Computed values

baghdadite (Ca3ZrSi2O9) by revPBE+D3 → length of lattice vector a 7.383 Å, lattice constant b 10.193 Å, cell parameter along the c axis 10.435 Å, angle between the a and c axes 91.12 deg
KInSe2 in C2/c by PBE0 → E_form -1.1 eV atom⁻¹
tetragonal KN3, on the r2SCAN structure by r2SCAN with independent particles and G0W0's gap, at 589 nm → optical index n 1.64, birefringence Δn 0.340; vs measured: size of the birefringence = 0.14 (at 589 nm, approximate value)
L12 YPd3 by MACE-MPA-0 (a learned potential that was trained on PBE), at its own relaxed structure and not DFT's → E_form -0.9 eV atom⁻¹; vs measured: formation enthalpy = -316 kJ/mol (direct synthesis calorimetry)
chalcostibite CuSbS2 in Pnma by r2SCAN+D3 (remark: without LO-TO splitting) → maximum zone-center phonon frequency (no LO-TO splitting) 350 cm⁻¹; vs measured: CuSbS2 (chalcostibite, Pnma): highest zone-centre phonon = 335 cm⁻¹ (film, Raman)
chalcopyrite CuGaSe2 in I-42d, on the r2SCAN structure by B3LYP → calculated VBM–CBM gap 1.6 eV; vs measured: band gap = 1.68 eV (bulk)
cesium thulium zinc telluride (CsTmZnTe3) in Cmcm by revPBE+D3 → length of lattice vector a 4.301 Å, lattice constant b 16.730 Å, cell parameter along the c axis 11.411 Å; vs measured: a = 4.347, b = 16.712, c = 11.516 Å (153 K, diffraction, on the paper's own axes)
MAX-phase V2GeC by rev-vdW-DF2 (remark: without LO-TO splitting) → maximum zone-center phonon frequency (no LO-TO splitting) 680 cm⁻¹